DFT results

SnInSb (P3m1, #156), +1.5% uniaxial strain along [0001] / HSEsol+SOC / average volume per atom: 28 Å3/atom
Cd$_{3}$BeTe$_{4}$ (P3m1, #156) / DFT (r2SCAN) / average volume per atom: 32 Å3/atom
MoNb (Fd-3m) / hybrid DFT (HSE06) (remark: doubtful: it includes the strain energy of another functional's geometry) / E$_{f}$: -0.1 eV atom⁻¹
ZrSHCl (R3m, #160), +1.2% uniaxial strain along [1-100] / rVV10 / lowest optical-branch frequency at the BZ center (negative for an imaginary mode): 172.4 cm⁻¹
ordered Mg$_{0.5}$Hg$_{0.5}$S (Pmc2$_{1}$, #26) / hybrid DFT (HSE06) / calculated energy gap: 2.2 eV
normal spinel magnesium indium oxide / DFT-PBEsol (remark: without LO-TO splitting) / highest phonon wavenumber at q = 0 (without LO–TO splitting): 578 cm⁻¹
cristobalite-type PNO (I2$_{1}$2$_{1}$2$_{1}$, #24), -1% biaxial strain in the (010) plane / hybrid DFT (HSE06) / calculated minimum direct band gap: 7.243 eV
YNbO4 (P2/c), +2.4% uniaxial strain along [100] / HISS / calculated energy gap: 5.9 eV; vs measured: unstrained YNbO4 (C2/c): band gap 4.1 eV (powder, absorption edge and luminescence excitation)
NbSe (P-6m2) / rev-vdW-DF2 / electronic density of states near the Fermi level (within about 0.4 eV): 0.715 states/eV per atom
B2 CoHf (Pm-3m), on the lattice of CoIn / hybrid DFT (HSE06) / electronic density of states near the Fermi level (within about 0.2 eV): 0.251 states/eV per atom / near-E$_{F}$ spin polarization: 76.33 % / largest local magnetic moment (spin contribution): 1.745 μ_B
MgNi$_{2}$IrB (P4/mmm, #123), on the lattice of IrNi2InB / hybrid DFT (HSE06) / electronic density of states near the Fermi level (within about 0.2 eV): 0.127 states/eV per atom / largest local magnetic moment (spin contribution): 0.071 μ_B
CuAg$_{2}$PSe$_{4}$ (I-4, #82) / hybrid DFT (HSE06) / calculated energy gap: 1.4 eV
BeHg2Zn2S5 (R3m) / DFT-PBEsol / harmonic mean of the directional hole effective masses: 0.322 mₑ / Voigt–Reuss–Hill shear modulus: 25.73 GPa / Hill Young's modulus E$_{H}$: 68.79 GPa / elastic stiffness c11: 95.19 GPa / elastic stiffness c12: 50.81 GPa
SrCaTe2 (R-3m) / DFT-PBEsol / ΔE relative to P4/mmm: -15.09 meV per atom
CaBeSe2 (Cm) / PET-OMAD-S (machine-learned potential) / Voigt–Reuss–Hill shear modulus: 18.08 GPa / Hill Young's modulus E$_{H}$: 47.83 GPa / isotropic Poisson ratio (VRH): 0.323 / aggregate compressional wave velocity V$_{P}$: 4.248 km s⁻¹ / polycrystalline shear wave velocity: 2.174 km s⁻¹ / θ$_{D}$ from the mean sound velocity: 257.0 K
ordered BaI$_{0.5}$Br$_{1.5}$ (P-4m2, #115) / r2SCAN+D3(BJ) / calculated energy gap: 4.6 eV